Computed values

Crystal	Symmetry	Case	Method	Result	lab value
rhombohedral CSi13	R3, #146	-	DFT-PBEsol	atomic volume 18.2 Å^3/atom	-
rhombohedral InGaO3	R-3, #148	-	SevenNet-0 (machine-learned potential)	atomic volume 11.6 Å^3/atom	InGaO3 (P63/mmc): volume 11.42 Å³/atom (diffraction)
rhombohedral MgSO	R3m, #160	-0.8% biaxial strain in the (0001) plane	DFT-PBEsol	strain energy 1.007 meV per atom; average in-plane normal stress (+ tensile, − compressive) -1.212 GPa	-
germanium carbide	-	free-standing 2D crystal	MS2	CBM depth below vacuum 2.63 eV	-
rhombohedral As2SeTe2	R-3m, #166	-	PBE+D3(BJ)	volumetric mass density 6.305 g/cm³; average distance from each atom to its closest neighbor 2.805 Å; a 3.948 Å; unit cell dimension c 28.33 Å; shortest interatomic distance involving Te 2.803 Å	-
tetragonal dibarium stannate	I4/mmm, #139	on the lattice of Ba2PbO4	DFT-PBE	average distance from each atom to its closest neighbor 2.286 Å; average nearest-neighbor distance at the 6-coordinate Sn site 2.149 Å	-
tetragonal Al4Ni3Pt	P4/mmm, #123	+1.6% biaxial strain in the (001) plane	DFT (r2SCAN)	calculated bandgap 0.00 eV	-
plumbous iodide	-	free-standing 2D crystal	DFT (r2SCAN)	CBM depth below vacuum 3.77 eV	-
Pr2GdNSe3	Pnma	-	PBE+U	a 12.96 Å; unit-cell parameter b 4.131 Å; unit cell dimension c 13.45 Å	-
TaVSi4	P6222	-	DFT (r2SCAN)	atomic volume 13.6 Å^3/atom	-
tetragonal PbZr2Sr3O9	P4/mmm, #123	-	DFT (r2SCAN)	volumetric mass density 6.052 g/cm³; average distance from each atom to its closest neighbor 2.252 Å; a 4.181 Å; unit cell dimension c 12.50 Å; average nearest-neighbor distance at the 6-coordinate Pb site 2.103 Å	-
VSnS3Se	P3m1	-2.4% uniaxial strain along [1-100]	PBE+D3(BJ)	a 3.460 Å; unit cell dimension c 11.59 Å; volumetric mass density 4.688 g/cm³; average distance from each atom to its closest neighbor 2.476 Å; shortest Se–neighbor distance in the first coordination shell 2.653 Å; maximum distance from Se to its first-shell neighbors 2.656 Å	-